Simulation summary

Rb2BeO2 [I4/mmm] | r²SCAN | volume per atom: 20.9 A^3/atom
TaTi2Mo9 [Immm] | GGA-PBEsol | longitudinal sound speed in the polycrystalline material: 6.077 km s⁻¹ | speed of sound (shear waves, polycrystal): 3.123 km s⁻¹ | Debye temperature ΘD from the average sound velocity: 418.1 K
spinel MgV2O4 | GGA-PBEsol (remark: not the ground state) | volume per atom: 10.4 A^3/atom [measured: volume 10.66 Å³/atom (diffraction)]
MgZnPoTe [Cc] | r²SCAN | hole eff. mass (directional harmonic avg.): 0.319 m_e
BaPt3Ge2 [P6/mmm] | GGA-PBEsol (remark: doubtful) | mean density of states in a window of roughly ±0.2 eV centred on EF: 0.633 states/eV per atom
Sr2InSbO6 [C2/m] | evGW0@r2SCAN | calculated band-gap energy: 4.05 eV [measured: Sr2InSbO6 (P21/c): optical gap 4.0 eV (roughly, leaving aside a weak absorption at lower energies, at room temperature, by diffuse reflectance, on a powder)]
CoAuCu [P3m1], +2% (11-20) biaxial strain | GGA-PBEsol | mean density of states in a window of roughly ±0.2 eV centred on EF: 0.970 states/eV per atom | mean magnitude of the group velocity on the Fermi surface: 3.364 10⁵ m/s | spin polarisation in the vicinity of the Fermi level: -68.06 % | max. atomic spin moment ms: 1.756 μ_B | energy relative to the unstrained structure: 8.406 meV/atom | average in-plane stress (tensile positive): 4.864 GPa
Pb2CaBiBr2Cl [P4/mmm] | HSE | E_f: -1.00 eV atom⁻¹